Computed values

Formula  Space group  Theory  Remark  Volume [Å³/atom]  expt.
V3Ru2Fe2  R-3m  SevenNet-0 (machine-learned potential)  -  13  -
In2Al3P2As3  Imm2  DFT-PBEsol  -  24  -
Pd2Ga2Al  P-3m1  r2SCAN+rVV10  -  16  -
Ag2SiSSe2  Cmc21  DFT-PBEsol  -  22  -
Sc2AlSi2  P4/mbm  DFT-PBEsol  -  17  -
Zr2Nb2BiSb  Cmcm  DFT-HSE06  -  21  -
Li4H16AsP3C4O12  P1  MACE-MPA-0+D3(BJ) (machine-learned potential)  doubtful: the cell isn't fully relaxed  10  -
ZrAu2Ga  Fm-3m  SevenNet-0 (machine-learned potential)  -  19  -
Zn4CuNiSe8  F-43m  PET-OMat-S (machine-learned potential)  -  21  -
Li2NbVSe4  P-6m2  SevenNet-0 (machine-learned potential)  -  18  -
V3Rh5  Amm2  DFT-HSE06  -  13  -
Zr2TaSeS4Te  Cm  r2SCAN+D3(BJ)  -  24  -
Ti12Mo2FeNi  Cmmm  PET-OMat-S (machine-learned potential)  -  16  -
TiW2Al9  Fmmm  DFT-PBEsol  -  15  -
B1 SrS  -  vdW-DF  -  29  volume = 27.26 Å³/atom (diffraction)
Nb3VO10  P1  DFT-PBEsol  doubtful: it relaxed to a cell whose proportions differ from the given one's by over 8%  13  -
ordered Hf0.75Zr0.25O2  P-42m  DFT-r2SCAN  -  11  -
TiZrO  P3m1  HISS+SOC  -  14  -
NiCuAl4  P-3m1  MACE-MPA-0 (machine-learned potential)  -  14  -
Zr3TeSe5  Cm  r2SCAN+rVV10  -  27  -
Ca2Pt2Cd  Immm  PET-OMat-S (machine-learned potential)  -  23  -
Ca2BiS  R-3m  DFT-r2SCAN  -  28  -
Cs3RbPb4Br12  Im-3m  DFT-HSE06  -  42  -
SrPtGa2Si  Fmm2  PET-OMat-S (machine-learned potential)  -  20  -
Cu4Zn2Si2TeSe7  P1  DFT-HSE06  -  22  -
Zr4Ta2Si3C2  C2  BEEF-vdW  -  17  -
HfIrSb  P-42m  PET-OMat-S (machine-learned potential)  -  22  -
Ge2SnCl7F  Cm  r2SCAN+rVV10  -  25  -
ScHfP2  I41/amd  r2SCAN+SOC  -  18  -
Ag3Hg2In3Te8  P-4  r2SCAN+D4  -  34  -
matlockite-type BaFI  P4/nmm  DFT-PBEsol  -  28  volume = 28.74 Å³/atom (diffraction)
Au5Sn  C2/m  DFT-r2SCAN  -  18  Au5Sn (R32): volume = 17.88 Å³/atom (diffraction)